Computed values

orthorhombic PdGe
functional: revTPSS
average volume per atom: 15.8 Å³ per atom
measured: volume = 15.75 Å³/atom (diffraction)

monoclinic Al9 Cu11 (space group P2/m, #10)
functional: RPBE
energy of nitrogen adsorption with the revised Perdew–Burke–Ernzerhof (RPBE) functional: -0.62 eV

Magnéli phase V₅O₉
functional: r2SCAN+U
volumetric swelling on lithium uptake: 2.8 %
mean lithium intercalation potential: 1.99 V
energy of the Li-filled structure relative to competing phases: 54 meV/atom
number of Li atoms inserted per formula unit: 1
mean lithium binding energy at interstitial sites: 1.99 eV

monoclinic Al1 Cs1 Te3 (space group P2₁/c, #14)
functional: r2SCAN+rVV10
average volume per atom: 39.3 Å³ per atom

monoclinic Li2 Se3 Sn1(111) surface (space group Cc, #9)
functional: r2SCAN+rVV10
E_surf: 0.48 J m-2

tetragonal Ag6 Ca1 Ga2 (space group P4/mmm, #123)
functional: r²SCAN
bulk modulus K: 81 GPa

orthorhombic B3 Mn8 Si2 (space group Pmmn, #59)
functional: r²SCAN
remark: the magnetic order is undecided
maximum magnetic moment on an individual atom: 3.16 μ_B
magnetization: 0.00 T
abs(P(EF)): 0.00 %
magnetic energy difference ΔE = E_other − EFM (lowest-energy other order): -3 meV per magnetic atom

Sr4Sb2O (space group I4mm)
functional: r2SCAN+rVV10
theoretical direct band gap: 1.43 eV